Computed values

Ba2CaNb3O9 [Cmmm], uniaxial strain ε = -2% along [100]
functional: GGA-PBE
density of states within about 0.4 eV of the Fermi level: 0.234 states/eV per atom

C7Ge3Sn2 [P3m1]
functional: AM05
density of states within about 0.4 eV of the Fermi level: 0.123 states/eV per atom

MoNbS3Se [P3m1], at 1.5 GPa
functional: r2SCAN+D3(BJ)
density of states within about 0.4 eV of the Fermi level: 0.346 states/eV per atom

MoO6Re [Cmmm], constrained to the WMoO6 lattice
functional: GGA-PBE
remark: doubtful
density of states within about 0.4 eV of the Fermi level: 0.226 states/eV per atom

C3HfMoTa [P-3m1], uniaxial strain ε = -2.25% along [11-20]
functional: r²SCAN
density of states within about 0.4 eV of the Fermi level: 0.327 states/eV per atom
energy relative to the unstrained cell: 9.173 meV/atom
uniaxial stress, positive in tension: -11.55 GPa

GdFeO3-type LaO3V, spin polarisation off
functional: GGA-PBE
density of states within about 0.4 eV of the Fermi level: 0.683 states/eV per atom

ordered Si1.5Sn0.25Ge0.25C [P1], +1% (001) biaxial strain
functional: GGA-PBEsol
remark: doubtful: it relaxed to a cell whose proportions differ from the given one's by over 8%
density of states within about 0.4 eV of the Fermi level: 0.207 states/eV per atom
energy relative to the unstrained cell: 2.302 meV/atom
mean in-plane stress, positive in tension: 2.563 GPa

Mo2N3Nb [P-6m2]
functional: r²SCAN
density of states within about 0.4 eV of the Fermi level: 0.422 states/eV per atom

Sb3Th5 [P63/mcm], constrained to the Th5Bi3 lattice
functional: GGA-PBEsol
density of states within about 0.4 eV of the Fermi level: 1.133 states/eV per atom

ordered Sn1.5Ge1.5As4 [R-3m], at 1 GPa
functional: r2SCAN+D3(BJ)-ATM
density of states within about 0.4 eV of the Fermi level: 0.492 states/eV per atom

Ba2FeO6Te [I4/mmm]
functional: GGA-PBEsol
density of states within about 0.4 eV of the Fermi level: 0.218 states/eV per atom
spin polarisation near the Fermi level: -85.85 %
largest spin moment on one atom: 3.652 μB

TaWCN [P-6]
functional: vdW-DF-cx
density of states within about 0.4 eV of the Fermi level: 0.156 states/eV per atom

C2N4Nb4TaV [Cm], +2% strain along [100], no Poisson relaxation
functional: r²SCAN
density of states within about 0.4 eV of the Fermi level: 0.484 states/eV per atom
energy relative to the unstrained cell: 6.917 meV/atom
uniaxial stress, positive in tension: 10.42 GPa

HfN3Zr2 [P-3m1], +1% strain along [11-20], no Poisson relaxation
functional: GGA-PBE
density of states within about 0.4 eV of the Fermi level: 0.268 states/eV per atom
energy relative to the unstrained cell: 1.703 meV/atom
uniaxial stress, positive in tension: 4.719 GPa

Co2Ge8NiPt [C2/m], +0.8% (001) biaxial strain
functional: r²SCAN
density of states within about 0.4 eV of the Fermi level: 0.293 states/eV per atom
energy relative to the unstrained cell: 1.027 meV/atom
mean in-plane stress, positive in tension: 1.358 GPa

Ba2FeNbO6 [P4/mmm], P4/mmm configuration, 33% heteroatomic pairs
functional: r²SCAN
remark: not the ground state
density of states within about 0.4 eV of the Fermi level: 0.141 states/eV per atom
spin polarisation near the Fermi level: -53.87 %
largest spin moment on one atom: 4.015 μB

MnTe2 [Pa-3], constrained to the RuTe2 lattice
functional: GGA-PBEsol
density of states within about 0.4 eV of the Fermi level: 0.912 states/eV per atom
spin polarisation near the Fermi level: -36.14 %
largest spin moment on one atom: 2.855 μB
experiment: unstrained MnTe2 (Pa-3): ordered moment 4.28 μB (for Mn, at 4 K)

TaTi2C2Si [P-6m2]
functional: r²SCAN
density of states within about 0.4 eV of the Fermi level: 0.354 states/eV per atom

Ag2CuIn [P3m1], at 4 GPa
functional: LDA
density of states within about 0.4 eV of the Fermi level: 0.299 states/eV per atom

FeNiSn2 [P6/mmm], at 6 GPa
functional: GGA-PBEsol
density of states within about 0.4 eV of the Fermi level: 0.739 states/eV per atom
spin polarisation near the Fermi level: -25.83 %
largest spin moment on one atom: 1.619 μB

Mo2N3Ta [P-3m1], +0.75% (10-10) biaxial strain
functional: r²SCAN
density of states within about 0.4 eV of the Fermi level: 0.409 states/eV per atom

GaLu2Pt8Sb [R3m]
functional: GGA-PBEsol
remark: doubtful: the average over energy may be far from the value at the Fermi level itself, and can even change the other way
density of states within about 0.4 eV of the Fermi level: 0.435 states/eV per atom

W3NbS7Se [P3m1], +1% biaxial strain in the (0001) plane
functional: optB88-vdW
remark: doubtful
density of states within about 0.4 eV of the Fermi level: 0.194 states/eV per atom

N6Nb2Ti3V [Amm2]
functional: TPSS
density of states within about 0.4 eV of the Fermi level: 0.460 states/eV per atom

Nb3S8W [Imm2]
functional: SCAN
remark: doubtful
density of states within about 0.4 eV of the Fermi level: 0.525 states/eV per atom

GePd2 [Pnma]
functional: SCAN
density of states within about 0.4 eV of the Fermi level: 0.223 states/eV per atom

RuS4W [P21/c], at 5 GPa
functional: GGA-PBEsol
density of states within about 0.4 eV of the Fermi level: 0.610 states/eV per atom

Al6Ni [Cmcm]
functional: revPBE
density of states within about 0.4 eV of the Fermi level: 0.426 states/eV per atom

Cu2In2O5 [P63/mmc]
functional: RPBE
density of states within about 0.4 eV of the Fermi level: 0.516 states/eV per atom
spin polarisation near the Fermi level: -59.34 %
largest spin moment on one atom: 0.568 μB

Ge2O8SiW [Imm2], at 4 GPa
functional: r²SCAN
density of states within about 0.4 eV of the Fermi level: 0.162 states/eV per atom

GePt2 [Pnma], constrained to the Co2Ge lattice
functional: GGA-PBEsol
density of states within about 0.4 eV of the Fermi level: 0.319 states/eV per atom

Sn2Sr [P4332]
functional: r²SCAN
density of states within about 0.4 eV of the Fermi level: 0.182 states/eV per atom